[r2SCAN] rock salt YN, Y-site Sr (Sr_Y), 1-in-27 replacement: substitutional energy = 3.76 eV
[PET-OMat-S (machine-learned potential)] Mn2In3 (No. 83) (remark: not the ground state): ΔHf = 0.22 eV/atom
[MACE-MPA-0 (machine-learned potential)] Ca2AgIn (No. 225), (1 1 0) face, 7.9 Å thin film: E_surf = 0.54 J/m²
[r2SCAN] ordered HfTe0.75Se0.25 (No. 5): E_mix (ref. HfSe and HfTe, both I41md) = 39.04 meV atom⁻¹
[TASK] SnPt3S4Se4 (No. 8): reciprocal of the direction-averaged inverse hole effective mass = 0.487 m_e
[PBEsol] NaTlCl4 (No. 88) (remark: doubtful): reciprocal of the direction-averaged inverse hole effective mass = 2.884 m_e
[PBEsol] LaScO3 (P-6m2): mean atomic volume = 18.3 Å³ per atom [experimental value: LaScO3 (Pnma): volume 13.31 Å³/atom (diffraction)]
[optB86b-vdW] NbAsO5 (No. 85), (1 0 0) face, 6.6 Å thin film: conduction band minimum below the vacuum level = 5.26 eV
[HSE06] LaRhCuZn (No. 160), (11-20) face, 6.4 Å thin film (remark: doubtful: it includes the strain energy of another functional's geometry): E_surf = 1.10 J/m²
[HSE06] Mg3Y3PtSi2 (No. 189), (10-10) face, 18.6 Å thin film: calculated bandgap energy = 0.00 eV
[HISS+SOC] ZrAgAl, (001)-oriented film, ~11 Å thick, indexed on the ordered crystal's axes, outermost Ag replaced by Au: DOS within ~0.2 eV of EF = 0.366 states/eV per atom
[LC-ωPBE] Al7P6As (No. 160), neutral vacant Al site (Vac_Al) (site 7 of 7), 56-atom supercell (remark: doubtful: the moment doesn't fit the electron count, so bands are partly filled on this k-mesh): calculated largest gap near EF = 0.726 eV, calculated E_LUMO − E_HOMO = 0.000 eV, total magnetization of the cell = 1.5 Bohr magnetons, max. atomic spin moment ms = 0.366 Bohr magnetons
[BEEF-vdW] ZrMn6GaGe5 (P-6m2), Si substituting for Ge (site 4 of 4), 1 in 15: DOS within ~0.4 eV of EF = 0.577 states/eV per atom, spin polarization ratio near the Fermi energy = 17.15 %, total magnetization of the cell = 35.33 Bohr magnetons, max. atomic spin moment ms = 2.154 Bohr magnetons
[mBEEF] BSi2P (I-42d): mean atomic volume = 15.0 Å³ per atom
[r2SCAN] Ta2WMn, (100)-oriented film, t_film ≈ 9 Å, surface ∥ parent {110}_cubic, outermost Mn → Re: work function Φ = 4.89 eV
[r2SCAN+D3(BJ)-ATM] MgCd5Te6 (Cm), (010) surface, 20.6 Å film: conduction band minimum below the vacuum level = 3.89 eV